Computed values

formula; symmetry; system; expt.; functional; remark; result
tetragonal ordered CdSn₀.₅Ge₀.₅P₂; I4̄; -; -; DFT-PBEsol; -; elastic Debye temperature θ_D 306.1 K
hexagonal InCu₃; P6̄m2; -; -; DFT-r2SCAN; -; cell volume per atom 14.5 Å^3/atom
Sr4SnTe5; R-3m; -; -; DD-RSH-CAM; -; calculated energy gap 2.17 eV
chalcopyrite MgSnAs2; I-42d; -; -; DFT-PBEsol; -; "crystallographic density D_x 4.410 g/cc; average nearest-neighbor distance 2.616 angstrom; lattice constant a 6.087 angstrom; lattice constant c 11.90 angstrom; average Sn-site bond length (4 nearest neighbors) 2.617 angstrom"
Sr2PbO4-type Cd₂SnO₄; -; -; -; GW (G₀W₀@r²SCAN); -; calculated minimum direct energy gap 1.756 eV
tetragonal TaGaAs; P4/nmm; -; -; DFT-HSE06; doubtful: it includes the strain energy of another functional's geometry; ΔE_f -0.43 eV per atom
Ca2AuAg; P4/mmm; -; -; DFT-PBEsol; -; "C13 40.02 GPa; C33 70.45 GPa; C44 25.98 GPa; directionally averaged bare plasma frequency 6.353 eV; basal-plane Drude plasma energy ħω_p 6.433 eV; free-carrier plasma energy in the c direction 6.190 eV"
cubic MnRh₂Al; Fm3̄m; -; -; DFT-HSE06; without LO-TO splitting; highest Γ-point phonon frequency 289 cm-1
CaWSe2O2; I41; -; -; DFT-PBEsol; doubtful; electron effective mass 1.00 m_e
tetragonal ZnGa₂Te₄; P4̄2m; -; -; AM05; -; cell volume per atom 30.0 Å^3/atom
orthorhombic ordered Ga₀.₇₅Al₀.₂₅As₀.₅Sb₀.₅; Pmm2; -; -; DFT-HSE06; -; "polycrystalline longitudinal elastic wave velocity v_l 4.773 km s⁻¹; transverse wave speed c_T in a polycrystalline solid 2.797 km s⁻¹; elastic Debye temperature θ_D 312.1 K"
rhombohedral InYTe₂; R3m; -; -; DFT (LDA); doubtful: the gap is so narrow that the bands may be crossed or inverted; calculated minimum direct energy gap 1.133 eV
rhombohedral FrInSe₂; R3̄m; -; -; PET-MAD-S 1.6+D3(BJ) (machine-learned potential); -; cell volume per atom 30.6 Å^3/atom
Gadox (Gd₂O₂S); -; -; -; DFT-r2SCAN; without LO-TO splitting; highest Γ-point phonon frequency 444 cm-1
Ba4AsP; P4/mmm; -; -; DFT (LDA); -; calculated energy gap 0.00 eV
tetragonal Pd₈Te; I4/mmm; -; -; PET-OMat-S (machine-learned potential); -; "arithmetic mean of the Voigt and Reuss shear moduli 31.94 GPa; VRH-averaged elastic modulus E 89.60 GPa; C11 232.6 GPa; C12 98.93 GPa; C13 135.6 GPa; C33 180.1 GPa"
Sr2CuAgF8; Fmmm; -; -; SOGGA; -; largest local magnetic moment (spin contribution) 0.000 μB
rhombohedral ordered Cd₀.₇₅Hg₀.₂₅SbAs; R3m; (0001)-plane biaxial strain: +3%; -; r²SCAN+D3(BJ)+SOC; doubtful; E_strained − E_unstrained 11.13 meV atom⁻¹
CuAl2-type FeGe₂; -; +2.4% biaxial strain in (110), no Poisson relaxation; unstrained FeGe2 (I4/mcm): band gap 0 eV (metallic, no gap); HSEsol; -; calculated energy gap 0.00 eV
Na3TaSe3S; Cm; -; -; DFT-HSE06; -; calculated energy gap 3.15 eV
trigonal HfZrPtSe₆; P3m1; (0001)-plane biaxial strain: +0.5%; -; rev-vdW-DF2; -; cell volume per atom 24.5 Å^3/atom
orthorhombic In₂S₂Se; Immm; -; -; PET-MAD-S 1.6 (machine-learned potential); without LO-TO splitting; highest Γ-point phonon frequency 317 cm-1
rock-salt GaTe; -; -; GaTe (C2/m): volume 29.94 Å³/atom (diffraction); rVV10; -; cell volume per atom 27.1 Å^3/atom
Cu2TlInSe4; I-4; -; -; DFT-PBEsol; -; bulk modulus B_0 59 GPa